rhombohedral As2Te3, Li dopant on an As site (Li_As) by a hydrogen-like model (on r2SCAN+rVV10's band mass) (remark: a hydrogen-like estimate) → defect's acceptor level by DD-RSH-CAM, above the valence-band top 0.00 eV, defect's deepest level by DD-RSH-CAM, from the nearer band edge 0.00 eV
NO2Zr8 (P-3m1, #164) by r2SCAN+rVV10 → bulk modulus 134 GPa
BeGeSb2 (I-42d, #122), (110)-oriented surface by DFT-r2SCAN → surface energy 0.76 J/m2
Be5Co3 (Cmmm, #65), (131)-oriented surface, treated as non-magnetic by DFT-r2SCAN → surface energy 3.07 J/m2
Gd3Ni6Si2 (Im-3m) by DFT-r2SCAN → net magnetic moment 0.00 μB/atom
Nb6OsPt (Pm-3, #200), (201)-oriented surface by DFT-r2SCAN → surface energy 2.78 J/m2
CuAl2-type BFe2, (312)-oriented surface by RPBE → surface energy 2.45 J/m2
AlCaLiN2 (P21/c, #14) by DFT-HSE06 → computed band gap 4.02 eV
C2SiTa4 (Cmcm, #63) by DFT-r2SCAN → shear modulus 126 GPa, Young's modulus 326 GPa
Cu4Mo5O17 (P-1, #2) by DFT-r2SCAN → density 5.35 g/cm³, energy above competing phases 1 meV/atom, cohesive energy 5.26 eV/atom
Cd3SnTe12Zn8 (P1, #1) by HSEsol → computed band gap with spin-orbit coupling 1.06 eV, density 5.75 g/cm³, energy above competing phases 53 meV/atom
Cu3TaTe4 (P-43m), (100) surface by the study of adsorption in HSE06 (starting from r2SCAN's structures) → adsorption energy of CO by HSE06 -1.16 eV
Al10LaPd2 (Fmmm, #69) by DFT-r2SCAN → volume 17.1 Å³/atom
CaO3Sn2 (Pnma, #62), (010)-oriented surface by DFT-r2SCAN → surface energy 0.49 J/m2
I2LiO4Sb3 (Amm2, #38) by DFT-r2SCAN → electronic permittivity by r2SCAN 6.91
GeTe (Pnma) by r2SCAN+D4 → bulk modulus 23 GPa; vs experiment: GeTe (R3m): bulk modulus 36.7 GPa (resonant ultrasound spectroscopy at room temperature)
Na3Sb3Sn (P21/c, #14), (010)-oriented surface by DFT-r2SCAN → adsorption energy of whole H2O in r2SCAN -0.85 eV
ZrInSn (Cmcm), (010) surface by DFT-r2SCAN → adsorption energy of F by r2SCAN -2.112 eV
Na3Ti2Si2O8(PO4) (Cc) by r2SCAN+rVV10 → volume 12.0 Å³/atom
ErHSi (Cmcm, #63), (131)-oriented surface by DFT-r2SCAN → surface energy 1.16 J/m2
CsSbTe2 (R-3m) by r2SCAN+rVV10 → density 5.45 g/cm³, energy above competing phases 22 meV/atom, cohesive energy 2.77 eV/atom
CrIn24S36Si11 (P1, #1) by r2SCAN+rVV10 → computed band gap 0.67 eV
Co3Os (Fm-3m, #225) by DFT-r2SCAN → net magnetic moment 1.87 μB/atom
Cu2PS4 (I-42m) by DFT-r2SCAN → volume 19.5 Å³/atom